First-principles data

At the DFT-PBE level, BaGd2CuO5 [Pnma] shows an ε_∞ of 6.70.
According to MS2, Dy₄GaSbS₉ [#41] has a formation energy per atom of -1.7 eV atom⁻¹.
At the LC-ωPBE level, Sr₃Cu₂Sc₂O₅S₂ [#139] (on the r2SCAN structure) shows a calculated E_g^dir of 8.06 eV. In experiments on it, the optical gap is 3.1 eV (polycrystal, direct, bulk sample).
According to LAK, antiferroelectric KCN has a lattice parameter a of 4.149 Å, a unit-cell parameter b of 5.990 Å and a cell length c of 5.248 Å. In experiments on it, a = 4.192 Å (5 K, neutron powder diffraction, on the paper's own axes).
According to MS2, Cr₃Ir [#223] has a sound velocity, longitudinal of 6.02 km/s, a transverse sound velocity v_t of 3.37 km/s and a Debye characteristic temperature of 477 K. When it is measured, the Debye temperature is 449 K (calorimetric, specific heat).
At the vdW-DF2 level, cubic MnV₂O₄ shows an atomic volume of 12 Å³/atom. Experimentally, it has a volume of 11.04 Å³/atom (diffraction).
At the BLYP level, KSbSe₂ [#2] shows an atomic volume of 38 Å³/atom. Experiment gives it a volume of 30.48 Å³/atom (diffraction).
At the vdW-DF-cx level, B1 CdO (remark: without LO-TO splitting) shows an ω_max(Γ) of 260 cm⁻¹. Experimentally, it has a highest zone-centre phonon of 262 cm⁻¹ (rocksalt, infrared measurements).